DFT results

formula & space group & system & observed & theory & computed electronic band gap [eV] \\
\hline
Mg3BN3 & P63/mmc & - & - & SCAN0 & 3.4 \\
ZrNbTa$_2$Ge$_2$ & P4mm & - & - & GGA-PBEsol & 0.0 \\
open-framework silicon (Si24) & - & +1% biaxial strain in the (010) plane & unstrained Si (orthorhombic o-Si24 (CAS zeolite type), Cmcm): band gap = 1.3 eV (quasidirect, approximate) & SCAN+rVV10 & 0.7 \\
cubic strontium chloride & - & -0.8% uniaxial strain along [110] & unstrained SrCl2 (Fm-3m): band gap = 7.5 eV (Cl K and L2) & HISS+SOC & 7.3 \\
Au$_2$Ga$_2$Te$_3$Se & C2 & -3.6% biaxial strain in the (001) plane, other dimensions held & - & HSE06 hybrid DFT & 0.5 \\
MgCd$_2$Hg$_2$Se$_5$ & I$\bar{4}$m2 & - & - & HSE06 hybrid DFT & 1.0 \\
In$_3$VNi$_2$Se$_6$ & P$\bar{6}$2m & - & - & GGA-PBEsol & 0.0 \\
BeCu$_2$BrCl$_3$ & Cm & -0.8% biaxial strain in the (010) plane & - & BLYP & 2.0 \\
ordered In$_{0.75}$Al$_{0.25}$As & R3m & +0.8% uniaxial strain along [11-20] & - & HSE06 hybrid DFT & 0.8 \\
Sr2P & R-3m & - & - & HSE06+D3(BJ) & 0.0 \\
HfZr$_2$TiO$_8$ & Pm & +3% biaxial strain in the (001) plane, other dimensions held & - & GW (G0W0@PBE) & 5.4 \\
LiScC & F$\bar{4}$3m & - & - & HSE06 hybrid DFT & 1.7 \\
AuSbSe2 & R-3m & - & - & LC-ωPBE & 5.0 \\
Mg$_3$HgS$_2$Se$_2$ & R3m & - & - & HSE06 hybrid DFT & 2.1 \\
Al3P2As & Imm2 & +1% biaxial strain in the (100) plane & - & GGA-PBEsol & 1.3 \\
barium cyanamide & R$\bar{3}$m & +1% biaxial strain in the (0001) plane, other dimensions held & - & rSCAN & 3.1 \\
hexagonal InGaO3 & P63/mmc & - & InGaO3 (β-Ga2O3 type, C2/m): band gap = 3.3 eV (approximate) & CAM-B3LYP & 6.4 \\
Ti$_3$C$_2$N & I4/mmm & on the lattice of Zr3C2N & - & HSE06 hybrid DFT & 0.0 \\
C & Fd-3m & +1.2% uniaxial strain along [111] & unstrained C (diamond, Fd-3m): band gap = 5.5 eV (298 K) & DD-r2SCANH & 5.5 \\
K2AgLiTeSe & I212121 & - & - & r2SCAN+D4 & 1.7 \\
BaMgAg$_2$V$_2$O$_8$ & P$\bar{3}$ & +0.75% uniaxial strain along [1-100] & - & HSE12s & 4.7 \\
BaMgSbF & P4/nmm & - & - & HSE06 hybrid DFT & 1.8 \\
W$_2$Au$_3$Zn & P4/mmm & - & - & r2SCAN meta-GGA & 0.0 \\
HgSc4As4Se & R3m & -3% uniaxial strain along [11-20] & - & revPBE0+SOC & 2.6 \\
AgTl2TaO4 & Cm & on the lattice of KTl2TaO4 & - & N12 & 2.9 \\
magnesium thioaluminate & P$\bar{4}$2m & - & MgAl2S4 (Pnma): optical gap = 4.33 eV (at 13 K, by optical absorption, on a single crystal) & HSE06 hybrid DFT & 4.1 \\
ZrOsGe & P$\bar{6}$2m & - & - & HISS & 0.0 \\
Cs$_2$Al$_2$P$_2$S & C2/m & +2% biaxial strain in the (001) plane & - & HSE12s+SOC & 2.5 \\
niobium diarsenide & C2/m & -3% biaxial strain in the (100) plane & unstrained NbAs2 (C2/m): band gap = 0 eV (a metal, no gap) & HISS+SOC & 0.0 \\
CdMn2SnO6 & R3 & - & - & GW (G0W0@r2SCAN) & 2.1 \\
titanium aluminum carbide 312 MAX phase & - & - & band gap = 0 eV (MAX phase, a metal, no gap) & GGA-PBEsol & 0.0 \\
FrBrCl & C2/m & at 3 GPa & - & DD-r2SCANH & 4.1 \\